Computed values

- gamma-N, P = 2 GPa: DD-PBE0 calculated lowest direct band-gap energy E_dir 13.17 eV [expt.: N2 (Pa-3): optical gap = 8.5 eV (film, 6 K, VUV absorption)]